First-principles data

At the vdW-DF-cx level, BaAu2ZnGa (I-4m2) shows a lowest zone-centre optic mode frequency (negative when imaginary) of 59.32 cm-1.

According to PET-OMAD-S (machine-learned potential), Nb3CN2 (P-62m) has a single-crystal elastic constant C44 of 159.7 GPa, a Poisson's ratio νH in the Hill approximation of 0.247, a longitudinal sound velocity vl (polycrystalline) of 8.012 km s⁻¹, a polycrystalline shear wave velocity of 4.645 km s⁻¹ and a Debye characteristic temperature from elastic data of 693.2 K.

According to PET-OMAD-S+D3(BJ) (machine-learned potential), RuIn3 (P42/mnm) (+1% biaxial strain in the (110) plane) has an E_strain of 2.437 meV per atom and a mean in-plane stress σ∥ (positive = tensile) of 1.812 GPa.

According to DFT-PBEsol, InGa3NAs3 (Pm) (remark: without LO-TO splitting) has a top zone-centre optical mode of 536 cm-1.

At the r2SCANh level, boron monophosphide (BP) (Fmm2) shows a calculated E_gap of 0.68 eV. Experimentally, BP (zinc blende, F-43m) has a band gap of 2.0 eV.

According to SevenNet-0 (machine-learned potential), InSnF5 (Immm) has an enthalpy of formation of -2.27 eV per atom.

At the HSEsol level, HgTlGaSnBr4 (Cm) shows a calculated lowest direct band-gap energy E_dir of 2.102 eV and a harmonic mean of the directional hole effective masses of 0.521 mₑ.

At the DD-RSH-CAM level, CuGaC4N4 (P-43m) (+1.5% uniaxial deformation along [111], cell otherwise fixed) (remark: doubtful: differences from other cells or methods may come from unequal k-meshes, smearings or other settings) shows a calculated E_gap of 7.38 eV.

At the PET-OMat-S (machine-learned potential) level, PdAu2AgIn (P3m1) (same cell size and shape as CoAu2AgIn) (remark: without LO-TO splitting) shows a top zone-centre optical mode of 180 cm-1.

According to DFT-HSE06, Ag2InAlSe4 (I-4) has a calculated lowest direct band-gap energy E_dir of 1.599 eV.

According to PET-OMAD-S (machine-learned potential), MgRhZn (Amm2) has a V/N of 14.4 Å³ per atom.

According to vdW-DF3-opt2, ScZrRuAu (P4mm) (same cell size and shape as ScZrRuRh) has a calculated E_gap of 0.00 eV.

At the DFT-PBEsol level, In5AlP4As2 (P3m1) (+2.4% equibiaxial strain in (0001)) (remark: without LO-TO splitting) shows a top zone-centre optical mode of 413 cm-1.

According to MACE-MPA-0 (machine-learned potential), LiRu2Si (Fm-3m) has a V/N of 12.3 Å³ per atom.

According to DFT-r2SCAN, Fe2CoPt2Ni (P4mm) (remark: without LO-TO splitting) has a top zone-centre optical mode of 259 cm-1.

According to DFT-HSE06, ZnInGaSnN4 (Pm) has a calculated E_gap of 0.68 eV.

At the r2SCAN+D3(BJ) level, phosphorus(III) fluoride (PF3) (Ama2) (P = 1 GPa) (remark: doubtful) shows a V/N of 15.5 Å³ per atom.

At the DFT-PBEsol level, CaTe (P63/mmc) (at 1.5 GPa, started as NiAs type) shows a V/N of 30.6 Å³ per atom. Measurements on CaTe (Fm-3m) at ambient pressure find a volume of 31.93 Å³/atom (diffraction).

At the DFT-PBEsol level, MgAg2TiS4 (I-42m) shows a calculated E_gap of 1.11 eV.

At the DFT-r2SCAN level, chalcopyrite BeSiN2 (I-42d) (at 10 GPa) shows a V/N of 8.0 Å³ per atom. In the lab, BeSiN2 (Pna21) at ambient pressure shows a volume of 8.36 Å³/atom (diffraction).

According to optPBE-vdW, PtPd3 (Cmmm) has a V/N of 15.5 Å³ per atom.

At the DFT-r2SCAN level, Zn2Si2PAs3 (C2) (+3% biaxial strain in the (001) plane) shows a calculated E_gap of 1.22 eV.

According to PET-OMat-S (machine-learned potential), CsNa2SbSe3S (Cm) has an incompressibility of 16 GPa.

At the DFT-r2SCAN level, BaPt4Ga (F-43m) shows a crystallographic density Dx of 14.13 g/cm³, an average distance from each atom to its closest neighbor of 2.880 Å, a lattice constant a of 7.743 Å and an average nearest-neighbor distance at the 16-coordinate Ga site of 3.244 Å.

According to DFT (LDA), Ag2HgGeSe2Te2 (Fmm2) (uniaxial strain ε = -3% along [100]) has a V/N of 27.6 Å³ per atom.

According to r2SCAN+D3(BJ), Hf2ZrSSe5 (Cm) (+2% biaxial strain in the (001) plane, other dimensions held) has a calculated lowest direct band-gap energy E_dir of 1.559 eV.

At the DFT-PBEsol level, NiCo2Ge2 (P3m1) shows a lowest zone-centre optic mode frequency (negative when imaginary) of 96.81 cm-1, an e-ph resistivity at 300 K (I ∥ ab) of 13.95 micro-ohm cm, a phonon contribution to the c-axis resistivity at 300 K of 30.70 micro-ohm cm, an electron-phonon coupling strength λ of 0.234 and an electron mean free path (EMFP) at 300 K of 6.950 nm.

According to DFT (LDA), hexagonal chromium disilicide has a lowest zone-centre optic mode frequency (negative when imaginary) of 211.8 cm-1.

According to DFT-PBEsol, KLiTa2O6 (Pmm2) has a lowest zone-centre optic mode frequency (negative when imaginary) of 75.81 cm-1, an average electronic part of the relative permittivity of 4.992, a lattice thermal conductivity at 300 K, averaged over x, y and z of 9.362 W m-1 K-1, a mean phonon thermal conductivity κph at 300 K, excluding phonon-isotope scattering of 9.397 W m-1 K-1 and a direction-averaged n(0) of 2.234.

According to DFT-PBEsol, Cd3Zn3Se5Te (P3m1) has a harmonic mean of the directional hole effective masses of 0.217 mₑ.

According to DFT-HSE06, InGa5As3Sb3 (P3m1) (+0.8% equibiaxial strain in (0001)) has a calculated E_gap of 0.20 eV.

At the MACE-MPA-0 (machine-learned potential) level, TaNbC2 (Pmmn) shows a lowest zone-centre optic mode frequency (negative when imaginary) of 99.61 cm-1.